crystal  space group  experiment  theory  result
Ga6N5As  R32  -  r2SCAN+rVV10  density 5.125 g/cm³; mean distance to the nearest neighbour 1.895 Å; lattice constant a 5.769 Å; mean distance from the Ga site to its first shell of neighbours 1.873 Å
ordered Ga2S1.5Te1.5  C2/m  -  r2SCAN+rVV10  density 5.239 g/cm³; mean distance to the nearest neighbour 2.473 Å; lattice constant a 19.67 Å; lattice constant b 3.646 Å; lattice constant c 6.763 Å; β of the conventional cell 97.81 °
CuAu-ordered In0.5Ga0.5Sb  P-4m2  -  GGA-PBEsol  density 5.633 g/cm³; mean distance to the nearest neighbour 2.706 Å; lattice constant a 4.463 Å; lattice constant c 6.334 Å; mean distance from the Sb site to its 4 nearest neighbours 2.738 Å
Mo2Ti3N5  Immm  -  GGA-PBEsol  density 7.052 g/cm³; mean distance to the nearest neighbour 2.086 Å; lattice constant a 2.976 Å; lattice constant b 4.200 Å; lattice constant c 15.28 Å; mean distance from the Mo site to its 6 nearest neighbours 2.140 Å
Cu5Co  P-3m1  -  GGA-PBEsol  density 9.322 g/cm³; mean distance to the nearest neighbour 2.502 Å; lattice constant a 2.502 Å; lattice constant c 12.38 Å; mean distance from the Co site to its 12 nearest neighbours 2.503 Å
La3Pt3As4  I-43d  -  r²SCAN  density 9.563 g/cm³; mean distance to the nearest neighbour 2.772 Å; lattice constant a 9.669 Å; mean distance from the As site to its 3 nearest neighbours 2.691 Å
MgSiAs2  Pna2_1  -  GGA-PBEsol  density 3.574 g/cm³; mean distance to the nearest neighbour 2.412 Å; lattice constant a 6.838 Å; lattice constant b 8.332 Å; lattice constant c 6.597 Å; mean distance from the As site to its 2 nearest neighbours 2.361 Å
Y3InC  Pm-3m  a = 4.902 Å (single crystal, single-crystal diffraction)  r²SCAN  density 5.493 g/cm³; mean distance to the nearest neighbour 2.663 Å; lattice constant a 4.918 Å; mean distance from the In site to its 12 nearest neighbours 3.478 Å
NiZnB  Pmn2_1  -  GGA-PBE  density 6.860 g/cm³; mean distance to the nearest neighbour 2.085 Å; lattice constant a 3.426 Å; lattice constant b 4.858 Å; lattice constant c 3.924 Å; mean distance from the Zn site to its 3 nearest neighbours 2.252 Å
CdHf2  I4/mmm  a = 3.27, c = 11.88 Å (MoSi2 type)  GGA-PBE  density 11.85 g/cm³; mean distance to the nearest neighbour 3.068 Å; lattice constant a 3.085 Å; lattice constant c 13.83 Å; mean distance from the Hf site to its 12 nearest neighbours 3.125 Å
AlCuNiIr  P4mm  -  GGA-PBEsol  density 11.57 g/cm³; mean distance to the nearest neighbour 2.482 Å; lattice constant a 2.926 Å; lattice constant c 5.724 Å; mean distance from the Ir site to its 14 nearest neighbours 2.713 Å
Ba5As3H  P63/mcm  -  GGA-PBEsol  density 5.310 g/cm³; mean distance to the nearest neighbour 3.180 Å; lattice constant a 9.397 Å; lattice constant c 7.462 Å; mean distance from the Ba site to its first shell of neighbours 3.540 Å